Computed values

Cd1 Cl3 I1 Sr1 (No. 160) by TASK → computed energy gap 3.37 eV
TiTaNbIr (F-43m), -1% biaxial strain in the (001) plane by MS1 → computed energy gap 0.00 eV
Bi1 Cu1 O8 W2 (No. 1), biaxially strained by +0.5% in the (001) plane by DD-r2SCANH → computed energy gap 2.48 eV; vs expt.: unstrained Bi1 Cu1 O8 W2 (P1): band gap = 1.97 eV (powder, band-edge photoluminescence)
Al3 Ni4 W1 (No. 139) by PBEsol → computed energy gap 0.00 eV
BaSrO4 (Pmmm), 1 + 1 superlattice by mBEEF → computed energy gap 2.39 eV
Ti3WCN3 (P4/mmm) by r²SCAN → computed energy gap 0.00 eV
O6 Si2 Ti1 (No. 162) by HISS → computed energy gap 4.72 eV
Bi3AsS6 (R3m) by HSE06+D3(BJ) → computed energy gap 0.90 eV
Ba1 C2 Mg1 N4 (No. 10) by HSE06 → computed energy gap 3.87 eV
ScAlN2 (P4/nmm), at 1.5 GPa by GLLB-SC → computed energy gap 1.60 eV
Bi2 F8 Hg1 (No. 12) by B1WC → computed energy gap 4.67 eV
CsNO2 (Amm2) by HSE06 → computed energy gap 4.36 eV